First-principles data

crystal	space group	case	functional	result	observed
CsMnTe2	I-4m2	compare: mixture	GGA-PBE	volume per atom (PBE) 37.93 Å³ per atom; GGA-PBE formation energy E_form -0.463 eV atom⁻¹; maximum atomic magnetic moment (PBE) 3.84 μ_B	-
NpRh2Sn	Fm-3m	compare: elements	GGA-PBE	volume per atom (PBE) 18.84 Å³ per atom; GGA-PBE formation energy E_form -0.381 eV atom⁻¹; maximum atomic magnetic moment (PBE) 3.11 μ_B	-
K3O(N3)	P4/mbm	compare: mixture	GGA-PBE	volume per atom (PBE) 21.98 Å³ per atom; GGA-PBE formation energy E_form -0.498 eV atom⁻¹	-
Al5C3N	P63mc	compare: mixture	GGA-PBE	volume per atom (PBE) 11.50 Å³ per atom; GGA-PBE formation energy E_form -0.325 eV atom⁻¹	volume 11.22 Å³/atom (diffraction)
LaRu3B2	P6/mmm	compare: mixture	GGA-PBE	volume per atom (PBE) 13.72 Å³ per atom; GGA-PBE formation energy E_form -0.397 eV atom⁻¹	volume 13.63 Å³/atom (diffraction)
BiF3	Fm-3m	compare: structure	GGA-PBE	volume per atom (PBE) 12.11 Å³ per atom; GGA-PBE formation energy E_form -2.148 eV atom⁻¹	volume 12.10 Å³/atom (295 K, diffraction), formation enthalpy -910.4 kJ/mol (cubic, 298 K)
SnP	P63/mmc	compare: mixture	GGA-PBE	volume per atom (PBE) 29.61 Å³ per atom; GGA-PBE formation energy E_form 0.040 eV atom⁻¹	-
K2AgF6	C2/m	compare: mixture	GGA-PBE	volume per atom (PBE) 16.43 Å³ per atom; GGA-PBE formation energy E_form -1.821 eV atom⁻¹; maximum atomic magnetic moment (PBE) 0.33 μ_B	-
AgSbCl	P-3m1	compare: mixture	GGA-PBE	volume per atom (PBE) 30.80 Å³ per atom; GGA-PBE formation energy E_form -0.322 eV atom⁻¹	-
ZnPdF6	R-3	compare: mixture	GGA-PBE	volume per atom (PBE) 13.10 Å³ per atom; GGA-PBE formation energy E_form -1.668 eV atom⁻¹	volume 12.10 Å³/atom (diffraction)
Hf2W2SiH5	P4/nmm	compare: mixture	GGA-PBE	volume per atom (PBE) 9.97 Å³ per atom; GGA-PBE formation energy E_form -0.292 eV atom⁻¹	-
MnO2	P2/m	compare: structure	GGA-PBE	volume per atom (PBE) 10.50 Å³ per atom; GGA-PBE formation energy E_form -1.647 eV atom⁻¹; maximum atomic magnetic moment (PBE) 2.51 μ_B	MnO2 (P42/mnm): volume 9.30 Å³/atom (diffraction); MnO2 (pyrolusite, P42/mnm): formation enthalpy -520.3 kJ/mol (298 K)
TaSCl3	P-1	compare: mixture	GGA-PBE	volume per atom (PBE) 33.51 Å³ per atom; GGA-PBE formation energy E_form -1.267 eV atom⁻¹	-
CsLi2Ba2MgF9	P63/mmc	compare: mixture	GGA-PBE	volume per atom (PBE) 14.23 Å³ per atom; GGA-PBE formation energy E_form -3.369 eV atom⁻¹	-
TaNbS2Cl6	P-1	compare: mixture	GGA-PBE	volume per atom (PBE) 32.96 Å³ per atom; GGA-PBE formation energy E_form -1.234 eV atom⁻¹	-
BaPd4Ge4	I422	compare: mixture	GGA-PBE	volume per atom (PBE) 20.59 Å³ per atom; GGA-PBE formation energy E_form -0.549 eV atom⁻¹	-